Simulation summary

- TaMo₆ [I4/mmm, no. 139]: WC average DOS within approximately ±0.2 eV of the Fermi level 0.498 states/eV per atom
- SnGeSSe [P2/m, no. 10]: r2SCAN V/N 23.3 A^3/atom
- C₁₀H₄Cl₅NO₂S [P1̄, no. 2], ε_[001] = -2%, uniaxial: rev-vdW-DF2 V/N 14.9 A^3/atom; vs experiment: unstrained C10H4Cl5NO2S (P-1): volume 15.86 Å³/atom (294 K, diffraction)
- VWO₄ [Pmn2₁, no. 31]: HISS (remark: doubtful: it relaxed to a cell whose proportions differ from the given one's by over 8%) net spin moment 0.50 μB per atom
- MoNi₃Co₂ [P6̄m2, no. 187]: RPA@PBEsol (remark: doubtful: it includes the strain energy of another functional's geometry) heat of formation 0.08 eV per atom
- SrPdO₃ [P6₃/mmc, no. 194]: r²SCAN+rVV10 directionally averaged hole effective mass (harmonic mean) 2.112 m_0
- Ta₂FeZn [P4/mmm, no. 123]: r2SCAN lowest optical phonon frequency at Γ (imaginary shown as negative) 103.8 cm-1
- CoGaB₂O₆ [R3̄, no. 148], treated as non-magnetic: CAM-B3LYP (remark: doubtful: it includes the strain energy of another functional's geometry) ΔE vs. the FM-initialized calculation -497.0 meV per Co atom
- Ti₂ReSe₂Te₄ [P3m1, no. 156]: r²SCAN+rVV10 theoretical density 6.812 g cm⁻³, mean nearest-neighbor separation 2.683 Å, cell parameter a 3.616 Å, lattice parameter c 20.46 Å, average of the 6 shortest interatomic distances from the Re site 2.693 Å
- TiSn₂ [Fddd, no. 70]: BLYP (remark: doubtful: it includes the strain energy of another functional's geometry) heat of formation -0.02 eV per atom
- V₂FePt₅ [P4̄m2, no. 115]: MACE-MPA-0 (machine-learned potential) (remark: without LO-TO splitting) maximum zone-center phonon frequency (no LO-TO splitting) 188 cm-1
- Pd3IrGe4 [C2/m]: PBEsol average DOS within approximately ±0.2 eV of the Fermi level 0.324 states/eV per atom, G_Hill 42.75 GPa, Hill-averaged Young's modulus 117.2 GPa, Voigt-Reuss-Hill Poisson ratio ν_VRH 0.370, polycrystalline longitudinal sound velocity 4.487 km/s, polycrystalline transverse sound velocity 2.036 km/s